According to GGA-PBEsol, GeC₃O₈ (C2, monoclinic) has a density of 3.702 g/cm³, a mean distance to the nearest neighbour of 1.407 Å, a lattice constant a of 5.894 Å, a lattice constant b of 5.886 Å, a lattice constant c of 6.120 Å and a β of the conventional cell of 90.31 °.
At the LDA level, Ge3Si (P-3m1) (+1% biaxial strain in the (11-20) plane) shows a volume of 21.9 Å³ per atom.
Experimentally, unstrained LaCuOSe (P4/nmm) has a band gap of 2.82 eV. At the PBE0 level, LaCuOSe (P4/nmm, tetragonal) (at the lattice parameters of LaCuOTe) shows a calculated smallest direct gap of 2.535 eV.
According to TPSS, HfZrWC (P6̄m2, hexagonal) (-3% axial strain along [0001] at fixed cross-section) has a density of states within about 0.2 eV of the Fermi level of 0.855 states/eV per atom.
Experimentally, CdSe (P63mc) has a band gap of 1.7 eV (hexagonal). According to HSE, wurtzite CdSe has a calculated band gap of 1.24 eV.
Experiment gives unstrained MgSiO3 (R-3) a highest zone-centre phonon of 802 cm⁻¹ (powder, 293 K, Raman spectroscopy). At the rigid-ion Morse (force field) level, MgSiO₃ (C2/m, monoclinic) (biaxial ε∥ = +1.5%, (100) plane) (remark: without LO-TO splitting) shows a top optical phonon of 903 cm⁻¹.
At the PET-OMat-S (machine-learned potential) level, IrCoNi₂Si₈ (P4mm, tetragonal) shows a shear modulus (Hill average) of 45.52 GPa, a Young's modulus (Hill average) of 124.3 GPa, an elastic constant C11 of 219.0 GPa, an elastic constant C12 of 99.05 GPa, an elastic constant C13 of 137.3 GPa and an elastic constant C33 of 206.2 GPa.
According to r²SCAN, HfTiNbRuN₄ (P2/m, monoclinic) has a density of states within about 0.2 eV of the Fermi level of 0.701 states/eV per atom.
According to GGA-PBEsol, SnGe2SiO8 (C2) has a lattice constant a of 7.049 Å, a lattice constant b of 7.016 Å, a lattice constant c of 7.419 Å, a density of 3.802 g/cm³, a mean distance to the nearest neighbour of 1.719 Å and a β of the conventional cell of 90.04 °.
At the HSE06@PBE level, ordered Ge₀.₂₅Si₀.₇₅O₂ (C2/m, monoclinic) (biaxial ε∥ = +2%, (010) plane) shows a calculated smallest direct gap of 5.816 eV.
According to PBE+U, Fe₂TaNbO₈ (Imm2, orthorhombic) has a net moment of 0.00 μB per atom.
According to PET-MAD-S 1.6 (machine-learned potential), InSbTe₂ (I4/mcm, tetragonal) has a lowest optical phonon at the zone centre (negative if imaginary) of -32.67 cm⁻¹.
At the LDA level, cubic KSnI₃ (external pressure of 8 GPa) (remark: doubtful: the k-mesh, or the interpolation on it, may be too coarse; without LO-TO splitting) shows a top optical phonon of 160 cm⁻¹.
At the MACE-MPA-0 (machine-learned potential) level, TaCoAl (Cmmm, orthorhombic) shows a volume of 14.3 Å³ per atom.
Experiment gives unstrained Ag2Se (P212121) a band gap of 0.15 eV. At the r²SCAN level, Ag₂Se (Fm3̄m, cubic) ((001) plane strained biaxially by +2.4%, remaining dimensions unchanged) shows a calculated band gap of 0.00 eV.
At the SevenNet-l3i5 (machine-learned potential) level, trigonal Mg₃Bi₂ shows a volume of 28.9 Å³ per atom.